DFT results

We ran HSE06 on Y2OSe2 [Pnma] and found that its calculated E_g^dir is 2.596 eV.

We ran vdW-DF2 on KLaNb₂O₆ [No. 123] (remark: doubtful: it includes the strain energy of another functional's geometry) and found that its E_f is -3.10 eV atom⁻¹.

We ran HSE06@PBE on a sheet of SnZnSe2 (remark: doubtful) and found that its ionisation energy is 5.72 eV.

In the lab, Cu (Fm-3m) shows a volume of 11.58 Å³/atom (diffraction). We ran PBEsol on face-centered cubic Cu and found that its mean atomic volume is 11.4 Å³/atom.

Measurements on unstrained BiFeO3 (R3c) find a volume of 12.46 Å³/atom (298 K, diffraction). When BiFeO₃ [No. 161] (+1% isotropic strain within the (101̄0) plane) is calculated with LDA, the mean atomic volume is 11.0 Å³/atom.

When RuCo₂Ni₂Si₁₀ [No. 107] (under 12 GPa) is calculated with GFN1-xTB (tight binding), the mean atomic volume is 13.5 Å³/atom.

We ran PET-MAD-S 1.6 (machine-learned potential) on Mg3ZnO4 [Pm-3m] (+0.8% biaxial strain in the (001) plane) and found that its mean atomic volume is 9.5 Å³/atom.

We ran RPBE on NiW2 [Fm-3m] and found that its mean atomic volume is 16.3 Å³/atom.

When Pb2HfTiO6 [P4mm] is calculated with r²SCAN, the mean atomic volume is 13.5 Å³/atom.

We ran rVV10 on Zr₄Cu₄HgGe [No. 65] (+1% isotropic strain within the (010) plane) and found that its calculated band gap E_g is 0.00 eV.

We ran RPBE+D3 on sphalerite ZnSe (+1% isotropic strain within the (001) plane) and found that its E_strained − E_unstrained is 0.787 meV/atom and its average in-plane stress (tensile positive) is 0.647 GPa.

We ran r²SCAN on Ge3SiO8 [Cmmm] (+1% biaxial strain in the (100) plane) and found that its reciprocal of the direction-averaged inverse hole effective mass is 1.303 mₑ, its E_strained − E_unstrained is 3.557 meV/atom and its average in-plane stress (tensile positive) is 6.858 GPa.